Within PBEsol+SOC, magnesium scandium gold silicide (MgScAu2Si2) in P-6m2 is found to have a density of states within about 0.2 eV of the Fermi energy of 0.322 states/eV per atom.
Within SevenNet-l3i5 (machine-learned potential), TiMnPt2 intermetallic in I4/mmm is found to have a formation energy of -0.76 eV atom⁻¹.
cesium thallium zirconium fluoride (CsTlZrF6) in P312 was studied in BEEF-vdW, where its formation energy equals -3.30 eV atom⁻¹.
Ti2S in P63/mmc (on the lattice of Ti2Se) was studied in optB88-vdW, where its density of states within about 0.2 eV of the Fermi energy equals 0.871 states/eV per atom.
magnesium bismuth oxide (MgBiO3) in R-3 was studied in WC, where its formation energy equals -1.68 eV atom⁻¹.
Within PBEsol, BiScAs2O8 in Pnc2 is found to have a hole effective mass mh* harmonically averaged over directions of 0.932 m_0, a Voigt–Reuss–Hill shear modulus of 49.28 GPa, a Hill-averaged Young's modulus of 132.1 GPa, a max. Γ phonon freq. (computed cell) of 813.0 cm⁻¹, a ΔH_mix relative to BiAsO4 (Pbcn) and ScAsO4 (Pbcn) of 26.15 meV/atom and a ν (Hill average) of 0.340.
Within PET-OMat-S (machine-learned potential), Sr2PdAlGa2 intermetallic in P-6m2 is found to have a V/N of 26.1 Å3/atom.
Within PET-OMAD-S (machine-learned potential), MgZn3S2Se2 in P3m1 (on the lattice of CdZn3S2Se2) (remark: without LO-TO splitting) is found to have a highest optical phonon frequency at Γ of 340 cm⁻¹.
Within HISS, InAl3PAsSb2 in Amm2 is found to have a calculated smallest valence-to-conduction band gap at the same k-point of 1.429 eV and a hole effective mass mh* harmonically averaged over directions of 0.229 m_0.
Within vdW-DF2, silver aluminum gallium oxide (Ag3AlGa2O6) in C2/m is found to have a me* of 0.29 m_0.
Within r2SCAN, Ba2Zn in I4/mcm is found to have a c-axis resistivity–mean free path product of 18.91 10⁻¹⁶ Ω m².
Within AM05, strontium palladium platinum germanide (Sr2PdPtGe6) in Amm2 is found to have a density of states within about 0.4 eV of the Fermi energy of 0.324 states/eV per atom.
PbCdSn2Se4 in Pmmm was studied in mBEEF, where its formation energy equals -0.40 eV atom⁻¹.
CdCu2GeSeTe3 in Cm was studied in MACE-MPA-0 (machine-learned potential), where its Voigt–Reuss–Hill shear modulus equals 16.53 GPa, its Hill-averaged Young's modulus equals 44.09 GPa, its ν (Hill average) equals 0.333, its longitudinal wave speed cL in a polycrystal equals 3.415 km s⁻¹, its transverse elastic wave velocity in the polycrystal equals 1.707 km s⁻¹ and its Debye temperature ΘD from the average sound velocity equals 187.1 K.
Within PET-MAD-S 1.6 (machine-learned potential), ZrHf3CN3 in Immm is found to have a softest optical mode frequency at q = 0 (negative if unstable) of 131.2 cm⁻¹.
Within r2SCAN, Cr2InB2 in Cmmm (+4.5% uniaxial strain along [010]) is found to have a V/N of 11.0 Å3/atom.
Within r2SCAN, cadmium lead antimonide (CdPbSb2) in I-42d is found to have a V/N of 36.6 Å3/atom.
Within r2SCAN, ordered In0.2Al0.8Sb in Imm2 ((001)-plane biaxial strain: +1.5%) is found to have a total energy per atom referenced to zero strain of 3.443 meV/atom and an average in-plane normal stress (+ tensile, − compressive) of 1.185 GPa.
Mg4ZnCd3In4 intermetallic in P-43m was studied in PET-OMat-S (machine-learned potential), where its transverse elastic wave velocity in the polycrystal equals 1.489 km s⁻¹ and its Debye temperature ΘD from the average sound velocity equals 171.0 K.
Within LDA, perovskite-type Sc3BIn is found to have a V/N of 19.2 Å3/atom. In experiments on it, the volume is 18.96 Å³/atom (diffraction).
Within PBEsol, In2TeS in Pmn21 (remark: doubtful) is found to have an average ε∞ of 14.88 and a n∞ (orientational average) of 3.858.
Within r2SCAN, AcRbSeTe in R3m is found to have a me* of 0.54 m_0.
HgCu2SiS4 in Pc (+3% [001]/[010] shear strain) was studied in r2SCAN (remark: without LO-TO splitting), where its highest optical phonon frequency at Γ equals 512 cm⁻¹.
scandium zinc indium oxide (ScZn3InO6) in R3m was studied in evGW0@r²SCAN, where its calculated Eg equals 3.23 eV.
Within HSE06, SnPbSSe in R3m (+0.8% strain applied along the [1-100] axis) is found to have a calculated smallest valence-to-conduction band gap at the same k-point of 0.392 eV.
Within PET-MAD-S 1.6 (machine-learned potential), magnesium lanthanum nitride (MgLa2N2) in I4/mmm is found to have a bulk modulus of 92 GPa.
Within PBEsol, NaAlPb2O6 in R3 is found to have a Voigt–Reuss–Hill shear modulus of 60.59 GPa, a Hill-averaged Young's modulus of 154.3 GPa, a c11 of 212.8 GPa, a c12 of 96.05 GPa, a c13 of 61.63 GPa and a c33 of 171.2 GPa.
Ba10CaLa intermetallic in I4/mmm was studied in r2SCAN, where its V/N equals 59.8 Å3/atom.
Zr2BTe in R-3m was studied in PBEsol, where its density of states within about 0.2 eV of the Fermi energy equals 0.456 states/eV per atom, its mean carrier speed at the Fermi energy equals 4.807 10⁵ m/s, its Voigt–Reuss–Hill shear modulus equals 80.26 GPa, its Hill-averaged Young's modulus equals 198.1 GPa, its c11 equals 223.0 GPa and its c12 equals 64.55 GPa.
ordered Ga0.5Al0.5P in P-4m2 was studied in PBEsol, where its V/N equals 20.3 Å3/atom.
Within LDA, indium scandium oxide (InScO3) in R3c is found to have a me* of 0.40 m_0.
Within r2SCAN, AgNiGaAl intermetallic in P4mm is found to have a formation energy of -0.23 eV atom⁻¹.